Calculated properties

Janus SnSSe in P3m1 by optB88-vdW -> shear modulus (Hill average) 19.06 GPa, Young's modulus (Hill average) 48.24 GPa, elastic constant C11 102.5 GPa, elastic constant C12 29.05 GPa, elastic constant C13 17.77 GPa
GaAl₃As₄ in Amm2, +2.4% isotropic strain within the (100) plane by DFT-PBEsol -> energy relative to the unstrained cell 11.79 meV/atom, mean in-plane stress, positive in tension 3.406 GPa
Zn₆GaAl₃O₁₂ in Cm, uniaxial strain ε = -1% along [001] by DFT-PBE -> mean electron mass 0.25 electron masses
Au₂InSb in P4/mmm by PET-OMat-S (machine-learned potential) (remark: doubtful: it relaxed to a cell whose proportions differ from the given one's by over 8%; without LO-TO splitting) -> top optical phonon 95 cm⁻¹
rhombohedral potassium niobium oxide in R3m, pressure: 2 GPa by PW91 -> volume 13.1 Å³ per atom [experiment: KNbO3 (P4mm) at ambient pressure: volume 12.98 Å³/atom (diffraction)]
RbKAl₂Cl₈ in Cmmm by DFT (LDA) -> energy of formation -1.87 eV per atom
α-cesium lead triiodide by DFT-PBE (remark: without LO-TO splitting) -> top optical phonon 67 cm⁻¹
Al₄TeSeP₂ in Fmm2 by DFT-PBE -> density of states within about 0.2 eV of the Fermi level 0.310 states/eV per atom
AuAg4In3 in P-6m2 by DFT-PBEsol -> energy of formation 0.05 eV per atom
PtS₂ (platinum(IV) sulfide) in P6₃mc by GFN1-xTB (tight binding) (remark: doubtful: it relaxed to a cell whose proportions differ from the given one's by over 8%) -> volume 16.9 Å³ per atom [experiment: PtS2 (P-3m1): volume 18.26 Å³/atom (diffraction)]
BaSi in Cmcm by DFT (LDA) -> density of states at the Fermi level 0.384 states/eV per atom
SnSiC₂ in P4̄m2 by DFT-PBEsol -> static permittivity 12.3
LiCu₂Zn in P4/mmm by optB86b-vdW -> density of states within about 0.2 eV of the Fermi level 0.286 states/eV per atom, mean Fermi velocity 10.33 10⁵ m/s
fluorite-type NbH2 in Fm-3m by DFT-PBE -> elastic constant C44 89.91 GPa, Poisson's ratio (Hill average) 0.303, longitudinal speed of sound in a polycrystal 6.587 km/s, transverse speed of sound in a polycrystal 3.503 km/s, elastic Debye temperature 586.4 K
Cd₅Se₄Te in I4̄m2 by DFT (LDA) -> mean electron mass 0.05 electron masses
willemite-II Si3N4 in I-43d, -1% uniaxial strain along [111] by DFT-PBEsol -> calculated band gap 3.88 eV [experiment: unstrained Si3N4 (amorphous): band gap 5.0 eV (298 K)]
corundum-type indium(III) oxide, -0.5% isotropic strain within the (101̄0) plane by DFT-PBE (remark: doubtful) -> hole mass (harmonic mean over directions) 1.727 m_e
Zn₂SeTe in P6̄m2 by WC -> density of states within about 0.2 eV of the Fermi level 0.224 states/eV per atom, mean Fermi velocity 5.675 10⁵ m/s
TiHf in Pmm2, +1% uniaxial strain along [100] by DFT-PBEsol -> lattice constant a 3.016 Å, lattice constant b 4.701 Å, lattice constant c 8.138 Å, density 9.775 g/cm³, mean distance to the nearest neighbour 2.796 Å, shortest distance from Hf to its first shell of neighbours 2.735 Å
VN (vanadium mononitride) in Fm3̄m, pressure: 9 GPa by DFT-PBEsol -> volume 8.3 Å³ per atom [experiment: VN (Fm-3m) at ambient pressure: volume 8.82 Å³/atom (293 K, diffraction)]
MnCoPd₃Ni₃ in P4mm, uniaxial strain ε = -1% along [001] by DFT-PBE -> mean transverse strain 0.393 %
SrAs2O6 in P-31m by PET-OMat-S (machine-learned potential) -> bulk modulus 110 GPa
W3MoTe8 in Pm, at 4 GPa by rSCAN -> density of states within about 0.4 eV of the Fermi level 0.276 states/eV per atom
LiSc2Pt in Fm-3m by DFT (LDA) -> density of states within about 0.2 eV of the Fermi level 0.743 states/eV per atom, mean Fermi velocity 2.282 10⁵ m/s
MgGe₂SnO₅ in P3m1 by optB88-vdW (remark: doubtful: the gap is so narrow that the bands may be crossed or inverted) -> calculated smallest direct gap 0.384 eV
B2 NiMn by DFT-PBE -> volume 12.4 Å³ per atom [experiment: volume 13.23 Å³/atom (diffraction)]
CdSnF6 in R-3 by SevenNet-l3i5 (machine-learned potential) -> volume 16.6 Å³ per atom [experiment: volume 15.06 Å³/atom (diffraction)]
Al₂GaAs₃ in I4̄m2, +3% isotropic strain within the (110) plane by DFT (LDA) (remark: without LO-TO splitting) -> top optical phonon 382 cm⁻¹
WSeO6 in P4mm by DFT-r2SCAN (remark: doubtful: it includes the strain energy of another functional's geometry) -> energy of formation -1.14 eV per atom
SrSnPCl in R3m by PET-OMat-S (machine-learned potential) (remark: doubtful: it relaxed to a cell whose proportions differ from the given one's by over 8%) -> lowest optical phonon at the zone centre (negative if imaginary) 77.68 cm⁻¹
ScIrSi₃ in I4mm, uniaxial strain ε = +4.5% along [110] by DFT-PBEsol -> mean transverse strain -1.491 %
TaNbS₄ in P6̄m2 by DFT-PBE (remark: doubtful: it includes the strain energy of another functional's geometry) -> energy of formation -1.12 eV per atom